Computed values

Crystal & Space group & System & experiment & Method & Remark & Result \\
\hline
NiW3 & Fm-3m & - & - & PBE & - & lowest optical-branch frequency at the BZ center (negative for an imaginary mode) 102.6 cm^-1 \\
α-hafnium nitride bromide & - & at 2 GPa & - & PBE+D3(BJ) & - & lowest optical-branch frequency at the BZ center (negative for an imaginary mode) 55.41 cm^-1; mean high-frequency relative permittivity 5.720 \\
PtNiCu6 & P4/mmm & - & - & EAM (force field) & - & lowest optical-branch frequency at the BZ center (negative for an imaginary mode) 104.5 cm^-1 \\
hcp yttrium & - & - & - & PET-OMat-S (machine-learned potential) & - & lowest optical-branch frequency at the BZ center (negative for an imaginary mode) 77.24 cm^-1 \\
Si3Ge2Sn & P3m1 & +1.2% biaxial strain in the (0001) plane & - & LDA & - & lowest optical-branch frequency at the BZ center (negative for an imaginary mode) 56.55 cm^-1 \\
Pb2HfSnO6 & Pmm2 & - & - & MACE-MPA-0 (machine-learned potential) & - & lowest optical-branch frequency at the BZ center (negative for an imaginary mode) -57.68 cm^-1 \\
LaScBi2O6 & R3 & - & - & SevenNet-0+D3(BJ) (machine-learned potential) & - & lowest optical-branch frequency at the BZ center (negative for an imaginary mode) 77.68 cm^-1 \\
ordered In0.5Ga0.5Se0.5Te0.5 & P-6m2 & at 2 GPa & - & PBE+D3(BJ) & - & lowest optical-branch frequency at the BZ center (negative for an imaginary mode) 25.13 cm^-1 \\
RbNaHI & P4mm & - & - & PBE & - & lowest optical-branch frequency at the BZ center (negative for an imaginary mode) 34.20 cm^-1; mean high-frequency relative permittivity 2.779; orientationally averaged refractive index in the long-wavelength limit 1.667; optical birefringence (extraordinary minus ordinary) -0.051 \\
TiO2 & P42/nmc & - & TiO2 (P42/mnm): electronic permittivity = 6.34 (average over crystal directions); TiO2 (phase not stated): refractive index = 2.9 (at 488 nm, 298 K); TiO2 (rutile, P42/mnm): size of the birefringence = 0.285 & r2SCAN & - & lowest optical-branch frequency at the BZ center (negative for an imaginary mode) -71.55 cm^-1; mean high-frequency relative permittivity 7.086; orientationally averaged refractive index in the long-wavelength limit 2.662; optical birefringence (extraordinary minus ordinary) -0.424 \\
antimony(III) telluride & R-3m & at 6 GPa & - & CHGNet 0.3.0+D3(BJ) (machine-learned potential) & doubtful: it relaxed to a cell whose proportions differ from the given one's by over 8% & lowest optical-branch frequency at the BZ center (negative for an imaginary mode) 30.06 cm^-1 \\
GaAl2P2As & Imm2 & - & - & MACE-MPA-0 (machine-learned potential) & - & lowest optical-branch frequency at the BZ center (negative for an imaginary mode) 104.8 cm^-1 \\
WC-type molybdenum mononitride & P-6m2 & +0.8% biaxial strain in the (0001) plane & - & r2SCAN & - & lowest optical-branch frequency at the BZ center (negative for an imaginary mode) 485.2 cm^-1 \\
gallium(III) arsenide & - & -1.5% biaxial strain in the (001) plane & - & PBEsol & - & lowest optical-branch frequency at the BZ center (negative for an imaginary mode) 267.8 cm^-1 \\
ordered Na0.5Li2.5As & P3m1 & - & - & LDA & - & lowest optical-branch frequency at the BZ center (negative for an imaginary mode) 78.97 cm^-1 \\
GeTi3O8 & C222 & on the lattice of HfTi3O8 & - & PBEsol & - & lowest optical-branch frequency at the BZ center (negative for an imaginary mode) 134.9 cm^-1; mean high-frequency relative permittivity 6.121; orientationally averaged refractive index in the long-wavelength limit 2.474 \\
CoPdSi2 & P21 & - & - & PET-OMat-S (machine-learned potential) & - & lowest optical-branch frequency at the BZ center (negative for an imaginary mode) 97.14 cm^-1 \\
HfAu2 & I4/mmm & at 8 GPa & - & MACE-MPA-0 (machine-learned potential) & - & lowest optical-branch frequency at the BZ center (negative for an imaginary mode) 114.2 cm^-1 \\
ordered ZnSn0.5Si0.5O3 & R3 & - & - & MACE-MPA-0+D3(BJ) (machine-learned potential) & - & lowest optical-branch frequency at the BZ center (negative for an imaginary mode) 117.6 cm^-1 \\
ZrAuSiAs & P4/nmm & - & - & SevenNet-l3i5 (machine-learned potential) & - & lowest optical-branch frequency at the BZ center (negative for an imaginary mode) -61.55 cm^-1 \\
ScAg2 & P6/mmm & at 3 GPa & - & SevenNet-0 (machine-learned potential) & - & lowest optical-branch frequency at the BZ center (negative for an imaginary mode) -41.16 cm^-1 \\
ordered Mg0.5Zn0.5O & P3m1 & -1% biaxial strain in the (0001) plane & - & PBEsol+D3 & - & lowest optical-branch frequency at the BZ center (negative for an imaginary mode) 100.7 cm^-1 \\
α-magnesium dichloride & R-3m & - & refractive index = 1.59 (298 K) & PBE+D3(BJ) & - & lowest optical-branch frequency at the BZ center (negative for an imaginary mode) 156.7 cm^-1; mean high-frequency relative permittivity 2.877; orientationally averaged refractive index in the long-wavelength limit 1.696; optical birefringence (extraordinary minus ordinary) -0.074 \\
B2 nickel monoaluminide & Pm-3m & +0.8% biaxial strain in the (110) plane & - & EAM (force field) & - & lowest optical-branch frequency at the BZ center (negative for an imaginary mode) 309.2 cm^-1 \\